We ran r2SCAN meta-GGA on HfMoN2 [P-6m2] and found that its N(E) within ~0.2 eV of EF is 0.242 states/eV per atom and its average Fermi velocity is 2.396 10⁵ m/s.
We ran DFT (PBEsol) on CaCu5-type YNi₅ (+3% biaxial strain in the (0001) plane, other dimensions held) and found that its N(E) within ~0.2 eV of EF is 1.092 states/eV per atom, its spin polarization around the Fermi energy is -28.52 %, its maximum local spin moment is 0.351 μ_B, its strain energy per atom is 25.15 meV per atom and its direction-averaged in-plane stress σip (positive for tension) is 9.874 GPa.
Measurements on unstrained CrNiAs (P-62m) find an ordered moment of 1.25 μB (powder, for Cr, neutron diffraction). When CrNiAs [P-62m] (+6.75% shear strain between [11-20] and [1-100]) is calculated with r2SCAN meta-GGA, the N(E) within ~0.2 eV of EF is 0.269 states/eV per atom, the spin polarization around the Fermi energy is 9.09 % and the maximum local spin moment is 3.369 μ_B.
When Zr₂CTl [P6₃/mmc, no. 194] is calculated with r2SCAN meta-GGA, the N(E) within ~0.2 eV of EF is 0.280 states/eV per atom, the polycrystalline shear modulus in the Voigt-Reuss-Hill approximation is 81.79 GPa, the polycrystalline Young's modulus (Hill) is 201.5 GPa, the C11 is 261.9 GPa, the C12 is 69.75 GPa and the C13 is 60.73 GPa.
We ran vdW-DF-cx on SnNbMoSe₆ [P3m1, no. 156] and found that its N(E) within ~0.2 eV of EF is 0.444 states/eV per atom.
We ran DFT-LDA on In₃PSb₂ [I4/mmm, no. 139] (at 2 GPa) and found that its N(E) within ~0.2 eV of EF is 0.540 states/eV per atom.
We ran DFT (PBE) on Ca₂BiTaO₆ [P4/mmm, no. 123] and found that its N(E) within ~0.2 eV of EF is 0.104 states/eV per atom.
We ran DFT (PBE) on CdTe [P6₃/mmc, no. 194] (remark: doubtful) and found that its N(E) within ~0.2 eV of EF is 0.212 states/eV per atom.
We ran DFT (PBEsol) on NiPdSi2 [P21] (+4.5% biaxial strain in the (100) plane, other dimensions held) and found that its N(E) within ~0.2 eV of EF is 0.295 states/eV per atom, its strain energy per atom is 48.23 meV per atom and its direction-averaged in-plane stress σip (positive for tension) is 11.35 GPa.
When V₃Pb [P6₃/mmc, no. 194] is calculated with WC, the N(E) within ~0.2 eV of EF is 1.369 states/eV per atom.
When TaNbMoP3 [P3m1] is calculated with DFT (PBEsol), the N(E) within ~0.2 eV of EF is 0.378 states/eV per atom, the Drude plasma energy ħω_p averaged over directions is 3.478 eV, the in-plane Drude plasma frequency is 3.523 eV, the intraband plasma frequency ωp (E ∥ c) is 3.386 eV, the ρ0λ averaged over transport directions is 18.05 10⁻¹⁶ Ω m² and the basal-plane ρλ is 16.53 10⁻¹⁶ Ω m².
We ran r2SCAN meta-GGA on NbNiAl₂ [I4̄m2, no. 119] and found that its N(E) within ~0.2 eV of EF is 0.821 states/eV per atom and its average Fermi velocity is 3.164 10⁵ m/s.
When Mo6AgPt [Pm-3] is calculated with WC, the N(E) within ~0.2 eV of EF is 0.795 states/eV per atom.
We ran DFT (PBEsol) on MnFeNi6 [P4/mmm] and found that its N(E) within ~0.2 eV of EF is 0.723 states/eV per atom, its spin polarization around the Fermi energy is -34.85 % and its maximum local spin moment is 3.129 μ_B.
We ran vdW-DF-cx on TiPdGe [P-62m] (-3% uniaxial strain along [11-20], other dimensions held) and found that its N(E) within ~0.2 eV of EF is 0.476 states/eV per atom.
We ran TPSS on TiWSi₄ [Amm2, no. 38] (-2.4% biaxial strain in the (001) plane) and found that its N(E) within ~0.2 eV of EF is 0.564 states/eV per atom and its direction-averaged in-plane stress σip (positive for tension) is -6.920 GPa.